First-principles data

CsClO₃ (space group P2₁3, no. 198) by GGA-PBE → formation enthalpy -0.73 eV/atom; vs measured: CsClO3 (R3m): formation enthalpy -412 kJ/mol (at 298 K)
NiS (space group Fm-3m, no. 225) by r2SCAN+rVV10 → formation enthalpy -0.47 eV/atom; vs measured: NiS (millerite, R3m): formation enthalpy -82 kJ/mol (298.15 K)
BaThO3 (space group Imma) by r2SCANh → formation enthalpy -3.64 eV/atom
Na₂Ni₂O₄I (space group C2/m, no. 12) by r²SCAN → formation enthalpy -1.26 eV/atom
ScOs₂O₆ (space group P2₁/m, no. 11) by r²SCAN → formation enthalpy -1.80 eV/atom
BaSbBr (space group Pnma, no. 62) by r²SCAN → formation enthalpy -1.68 eV/atom
GdYCo₄B₄ (space group P4/mmm, no. 123) by r²SCAN → formation enthalpy -0.50 eV/atom
Tl₂Fe₅O₉ (space group P-3m1, no. 164) by r²SCAN → formation enthalpy -1.46 eV/atom
CaFe₂P₂ (space group I4/mmm, no. 139) by r²SCAN → formation enthalpy -0.76 eV/atom
Sc₄Ni₂InSi₄ (space group C2/m, no. 12) by r²SCAN → formation enthalpy -0.83 eV/atom
Yb₆Ni₃Al₇O₂₄ (space group I-43d, no. 220) by r2SCAN+U → formation enthalpy -3.00 eV/atom
Si (space group Pmmn, no. 59) by r²SCAN → formation enthalpy 0.07 eV/atom
ZnBeB₂O₅ (space group P-1, no. 2) by r2SCAN+rVV10 → formation enthalpy -2.42 eV/atom
Gd3Ni2 (space group R-3) by r²SCAN → formation enthalpy -0.24 eV/atom
La2MnVO6 (space group P21/c) by GGA-PBE → formation enthalpy -2.74 eV/atom
Zr₂PTe₂ (space group R-3m, no. 166) by r²SCAN → formation enthalpy -1.28 eV/atom
WSeBr₃ (space group C2/m, no. 12) by r2SCAN+rVV10 → formation enthalpy -0.57 eV/atom
Y₂NiPtO₆ (space group P2₁/c, no. 14) by GGA-PBE → formation enthalpy -2.10 eV/atom
Rb₂O₂ (space group P6₂, no. 171) by r²SCAN → formation enthalpy -1.08 eV/atom; vs measured: Rb2O2 (Immm): formation enthalpy -472 kJ/mol (298 K)
PtScN (space group P4/nmm, no. 129) by r²SCAN → formation enthalpy -1.25 eV/atom
Cs2TlSbCl6 (space group R-3) by r2SCAN+rVV10 → formation enthalpy -1.65 eV/atom
LiTiVO₄ (space group Imma, no. 74) by r2SCAN+U → formation enthalpy -2.84 eV/atom
AgAlTe2 (space group I-42d) by HSEsol → formation enthalpy -0.47 eV/atom
SrAuP (space group P6₃/mmc, no. 194) by r2SCAN+rVV10 → formation enthalpy -1.04 eV/atom